Within r²SCAN, LaIr5 (P6/mmm) is found to have an average volume per atom of 17.9 Å3/atom. Experimentally, it has a volume of 17.63 Å³/atom (diffraction).

Within GGA-PBE, ordered TaAs0.5P0.5 (Imm2) (ε_[010] = +1%, uniaxial) is found to have a N(E) within ~0.2 eV of EF of 0.141 states/eV per atom, a strain energy per atom of 0.995 meV/atom and a σ (uniaxial, tension positive) of 2.006 GPa.

Within PET-OMat-S (machine-learned potential), NbWNiSi6 (I4mm) is found to have an E_form of -0.28 eV per atom.

Na3AlGeSe (Ima2) was studied in SevenNet-0+D3(BJ) (machine-learned potential), where its E_form equals -0.51 eV per atom.

Within PET-OMat-S (machine-learned potential), ordered Hf0.5Ti0.5SiO4 (I-4m2) ((001) plane strained biaxially by -2.4%) is found to have an average volume per atom of 10.2 Å3/atom.

Within PET-MAD-S 1.6 (machine-learned potential), GeVCSn (Pmm2) is found to have an E_form of 0.50 eV per atom.

Within rev-vdW-DF2, orthorhombic GeTe (remark: doubtful) is found to have a computed energy band gap of 0.49 eV. In experiments on GeTe (distorted rock salt, R3m), the band gap is 0.6 eV.

Within GGA-PBEsol, rutile VO2 (P4_2/mnm) (ε_[001] = -1.5%, uniaxial) is found to have a N(E) within ~0.2 eV of EF of 0.523 states/eV per atom, a spin polarization near EF of 69.92 %, a largest local spin magnetic moment μ_spin of 0.969 Bohr magnetons, a strain energy per atom of 2.470 meV/atom and a σ (uniaxial, tension positive) of -5.054 GPa.

Within GGA-PBEsol, PtPd4CoSi3 (Pm) is found to have a cell parameter a of 6.378 Å, a lattice constant b of 3.392 Å, a c-axis length of 6.452 Å, a density of 10.40 g/cm3, an average nearest-neighbor distance ⟨dNN⟩ of 2.413 Å and a lattice parameter β (conventional cell) of 119.1 deg.

Within PET-MAD-S 1.6 (machine-learned potential), Ta5VN6 (P-6) is found to have an average volume per atom of 11.1 Å3/atom.

Within PW91, Cd2Hg2SeTe3 (Pmm2) (remark: doubtful: it includes the strain energy of another functional's geometry) is found to have an E_form of -0.35 eV per atom.

Within GGA-PBE, LiInIr4O8 (F-43m) (+2% biaxial strain in the (001) plane, other dimensions held) is found to have a N(E) within ~0.4 eV of EF of 0.382 states/eV per atom and a ⟨σ∥⟩ (tension positive) of 4.892 GPa.